Calculated properties

Ti3VSi4 in Pmmm | LDA+SOC | calculated band gap 0.00 eV
tetragonal BaSrTi₂O₆ (BST50) in P4mm | HSE03 | calculated smallest direct gap 3.084 eV; vs measured: BaSrTi2O6 (alloy, Pm-3m): smallest direct gap = 3.96 eV (film, optical transmittance)
cubic K₆NCl₃ in Fm3̄m | r²SCANh | calculated smallest direct gap 0.561 eV
rhombohedral CdZnGe₂O₆ in R3 | PBEsol | lowest optical phonon at the zone centre (negative if imaginary) 109.3 cm⁻¹ | mean electronic relative permittivity 4.562 | long-wavelength refractive index (mean over directions) 2.136 | birefringence (extraordinary less ordinary index) -0.026
monoclinic PbSnSSe in Pm | LDA (remark: doubtful: it includes the strain energy of another functional's geometry) | formation energy -0.49 eV per atom
triclinic GeSnSi₄N₈ in P1 | GFN1-xTB (tight binding) | volume 11.1 Å³ per atom
umangite (Cu₃Se₂), +2.25% biaxial strain in the (001) plane, other dimensions held | PET-OMat-S (machine-learned potential) | energy relative to the unstrained cell 8.795 meV/atom | mean in-plane stress, positive in tension 3.356 GPa
rock-salt gallium arsenide in Fm3̄m, on the lattice of AlAs | PBEsol | density of states within about 0.2 eV of the Fermi level 0.520 states/eV per atom | mean Fermi velocity 9.641 10⁵ m/s
cubic CoFe in Pm3̄m, +2% uniaxial strain along [111] | PBEsol | lowest optical phonon at the zone centre (negative if imaginary) 233.3 cm⁻¹
hexagonal BiBr₃ (bismuth bromide) in P6₃22, -4.5% biaxial strain in the (0001) plane | r²SCAN+D3(BJ) | lattice constant a 6.617 Å | lattice constant c 6.794 Å | density 5.783 g/cm³ | mean distance to the nearest neighbour 2.849 Å | shortest distance from Bi to its first shell of neighbours 2.849 Å | longest distance from Bi to its first shell of neighbours 2.849 Å; vs measured: unstrained BiBr3 (P21/c): density = 5720 kg/m³ (298 K)
cubic ZrI₄ (zirconium tetraiodide) in P4̄3m, +2% biaxial strain in the (001) plane | rev-vdW-DF2 (remark: doubtful) | hole mass (harmonic mean over directions) 1.267 m_e
GaAlSb2 in P-4m2, +3% uniaxial strain along [110], other dimensions held | GW (G0W0@PBE) | calculated smallest direct gap 0.564 eV
PtPdSe₂S₂, atomically thin sheet, +1.5% uniaxial strain along a shortest lattice vector, other dimensions held | PBE | mean distance to the nearest neighbour 2.307 Å | height between the outermost atoms 1.358 Å | shortest distance from Pt to its first shell of neighbours 2.322 Å | longest distance from Pt to its first shell of neighbours 2.462 Å
rhombohedral Cd₅Sn in R32, +1% biaxial strain in the (0001) plane | PBE | density of states within about 0.2 eV of the Fermi level 0.431 states/eV per atom | mean in-plane stress, positive in tension 0.757 GPa
orthorhombic Nb₂O₅ (niobium pentoxide) in Pmmn | PBEsol | lattice constant a 3.819 Å | lattice constant b 12.89 Å | lattice constant c 3.953 Å | density 4.536 g/cm³ | mean distance to the nearest neighbour 1.860 Å; vs measured: Nb2O5 (phase not stated): density = 4.5 g/cm³
rhombohedral Ga₃Al₂As₄Sb in R3m, +2.4% biaxial strain in the (0001) plane, other dimensions held | PBEsol | energy relative to the unstrained cell 12.88 meV/atom | mean in-plane stress, positive in tension 3.499 GPa
Sc2AlN3 in P-3m1 | r2SCAN | calculated band gap 0.77 eV
tetragonal PdFe₂CoNi₈ in P4/mmm | MACE-MPA-0 (machine-learned potential) | formation energy -0.03 eV per atom
trigonal In₃Al₅Sb₈ in P3m1 | PBEsol (remark: doubtful: the gap is so narrow that the bands may be inverted) | electron effective mass 0.15 electron masses
tetragonal NaZn₂Al₂ in I4/mmm, +1.2% shear strain between [001] and [110] | PET-OMAD-S (machine-learned potential) | energy relative to the unstrained cell 0.233 meV/atom | shear stress 0.327 GPa
hexagonal AlSb (aluminum antimonide) in P6₃/mmc | r2SCAN | density of states within about 0.2 eV of the Fermi level 0.310 states/eV per atom | mean Fermi velocity 8.489 10⁵ m/s | energy relative to the zinc blende structure 285.6 meV/atom
trigonal WCoCu in P3₁12 | PBEsol | volume 12.4 Å³ per atom
orthorhombic TiNbSi₂ in Pmm2 | PET-OMat-S (machine-learned potential) | volume 15.5 Å³ per atom
trigonal TaCrN₂ in P3m1 | PET-OMat-S (machine-learned potential) | shear modulus (Hill average) 43.65 GPa | Young's modulus (Hill average) 122.0 GPa | elastic constant C11 267.9 GPa | elastic constant C12 174.4 GPa | elastic constant C13 150.2 GPa | elastic constant C33 312.6 GPa